B1 C8 N1 [Cc] by r²SCAN => theoretical band gap 0.40 eV
Cr2 Ge1 Te6 Zr1 [Fdd2] by HSE06 => theoretical band gap 0.54 eV
Bi1 Na1 O4 Sr1 [P4122] by HSE06 => theoretical band gap 2.91 eV
Cs3Sb2Br9 [P-3m1] by HSE06 => theoretical band gap 2.38 eV [experiment: optical gap 2.3 eV (trigonal)]
Al1 F1 Se5 Sn2 [Pmm2] by r²SCAN+rVV10 => theoretical band gap 0.07 eV
B1 Be1 H5 [C2221] by HSE06 => theoretical band gap 5.74 eV
Ni2 O5 Pd1 Sn1 [C2/c] by r²SCAN+U+rVV10 => theoretical band gap 0.00 eV
Ag2 K8 Mo1 S8 [Cc] by HSE06 => theoretical band gap 1.57 eV
ZrNbFe4 [F-43m] by PBEsol => theoretical band gap 0.00 eV
tellurium trioxide [Pm-3m] by r²SCAN+rVV10 => theoretical band gap 0.00 eV [experiment: TeO3 (VF3-type rhombohedral (phase I, beta-TeO3), R-3c): band gap 3.25 eV (powder)]
BiAlO3 [P212121] by G0W0 with spin-orbit coupling => theoretical band gap 4.93 eV
B4 Lu2 O9 [Pc] by DD-r²SCANH with spin-orbit coupling => theoretical band gap 8.62 eV
Al2 O5 Si1 [C2/c] by HSE06 => theoretical band gap 7.93 eV [experiment: Al2 O5 Si1 (Pnma): band gap 9.1 eV (single crystal, XPS valence edge plus core-level electron energy loss onset)]
B2 Be3 O6 [R-3c] by GW (G₀W₀@r²SCAN) => theoretical band gap 7.42 eV
Cu1 Ga1 O1 [P-3] by r²SCAN => theoretical band gap 0.00 eV
Cs1 S4 Ta1 [Cm] by HSE06 => theoretical band gap 2.12 eV
Li8 P4 Ti1 [P42mc] by an optimally tuned hybrid => theoretical band gap 1.87 eV
Np1 Pd2 Sb1 [P63/mmc] by r²SCAN+rVV10 => theoretical band gap 0.00 eV
O5 Ru1 V1 [Cc] by r²SCAN+rVV10 => theoretical band gap 0.34 eV
LiFe2NbO6 [Pbcn] by HSE06 => theoretical band gap 3.29 eV
orthorhombic lanthanum dititanate [Cmc21] by HSE06 => theoretical band gap 4.44 eV [experiment: La2Ti2O7 (monoclinic perovskite, P21): band gap 3.8 eV]
Li3 Mn2 N6 Y1 Zr2 [Cm] by HSE06 => theoretical band gap 2.25 eV
Ge2 O5 W1 [P1] by r²SCAN => theoretical band gap 1.05 eV
Ba3 Cu2 O5 [Cmcm] by r²SCAN => theoretical band gap 0.75 eV
TiTa2VCr5 [R-3m] by r²SCAN => theoretical band gap 0.00 eV
Cs4Mn3(AsF6)F9 [Pmmn] by r²SCAN+U => theoretical band gap 2.49 eV
Ga1 Mo3 N5 [Cm] by r²SCAN+rVV10 => theoretical band gap 0.00 eV
Co3 Ga2 Mn3 [Pmmm] by r²SCAN => theoretical band gap 0.00 eV
Co1 Mn1 Se3 [C2/m] by r²SCAN+rVV10 => theoretical band gap 0.00 eV
Mg1 O12 V5 [P1] by HSE06 => theoretical band gap 2.05 eV
Al4 Ge3 [P-4m2], no spin by r²SCAN => theoretical band gap 0.00 eV
orthorhombic bismuth triselenide by an optimally tuned hybrid with spin-orbit coupling => theoretical band gap 0.94 eV [experiment: Bi2Se3 (tetradymite, R-3m): band gap 0.27 eV (298 K)]